First-principles data

formula & symmetry & case & experimental value & method & remark & result \\
\hline
Zn$_{4}$CdSe$_{4}$Te & Imm2, #44 & - & - & Stillinger-Weber (force field) & - & compression modulus 65 GPa \\
GaInAs$_{2}$ & P4/mmm, #123 & - & - & LDA & - & transverse elastic wave velocity in the polycrystal 2.188 km/s; Debye temperature from elastic constants 265.9 K \\
BiPbFr & Imm2, #44 & - & - & optPBE-vdW & - & mean atomic volume 45.8 A^3/atom \\
Al$_{5}$Pd$_{2}$Zr & I4/mmm, #139 & (100) slab, film 10.2 angstroms in thickness & - & HSE06 & - & work function φ 4.52 eV \\
WTa$_{2}$B$_{2}$ & P4/mbm, #127 & - & - & r2SCAN+SOC & - & ΔE$_{f}$ -0.73 eV per atom \\
Si & P2$_{1}$/m, #11 & - & Si (Fd-3m): volume = 20.02 Å³/atom (300 K, diffraction) & PET-MAD-S 1.6 (machine-learned potential) & - & mean atomic volume 20.8 A^3/atom \\
AlIn$_{5}$P$_{5}$Sb & P3m1, #156 & Si replacing P (site 2 of 5), sublattice concentration 1/15 & - & LDA & doubtful & total spin magnetic moment of the cell 0.440 μ_B; maximum spin magnetic moment on a single atom 0.065 μ_B \\
ZnNi$_{2}$Y & Pmma, #51 & (001) slab, film 19.6 angstroms in thickness & - & r²SCAN & - & work function φ 3.48 eV \\
Ta$_{3}$B$_{4}$ & Immm, #71 & W replacing Ta (7-fold site), sublattice concentration 1/15 & - & r²SCAN & - & DOS within ~0.4 eV of E$_{F}$ 0.272 states/eV per atom \\
NbRb$_{2}$O$_{3}$F & - & (100) film, approximately 10 Å thick, with K on the outermost Rb sites & - & HSEsol & - & electron affinity (EA) 3.03 eV \\
Al$_{2}$FeBiO$_{6}$ & R3, #146 & neutral Al vacancy defect (site 2 of 2), calculated in a cell of 40 atoms & - & optB88-vdW & not the ground state & total spin magnetic moment of the cell 17 μ_B; maximum spin magnetic moment on a single atom 3.981 μ_B \\
AlPt$_{4}$Mg$_{2}$Si$_{3}$ & P-4m2, #115 & neutral Pt vacancy defect (site 1 of 3), relative to the pure elements, supercell of 40 atoms & - & LDA & doubtful: it includes the strain energy of another functional's geometry & defect formation energy 2.01 eV \\
SnFe$_{2}$Mn & R-3m, #166 & neutral Sn on the Fe site, relative to the pure elements, supercell of 32 atoms & - & PET-OMat-S (machine-learned potential) & doubtful & defect formation energy 2.30 eV \\
In$_{2}$Rh$_{3}$Ti & P4/mmm, #123 & Nb replacing Ti, sublattice concentration 1/4 & - & r²SCAN & - & unit cell dimension a 3.106 Å; c-axis lattice parameter 10.07 Å; mean distance between the dopant and its 8 nearest neighbours 2.652 Å; change in cell volume per atom 1.091 % \\
AlB2-type ZrB2 & P6/mmm & Br substituting for B, 1 in 16 & - & r²SCAN & - & DOS within ~0.4 eV of E$_{F}$ 0.203 states/eV per atom \\
WRh3Al2 & P4/mmm & - & - & r2SCAN+SOC & doubtful: it includes the strain energy of another functional's geometry & ΔE$_{f}$ -0.79 eV per atom \\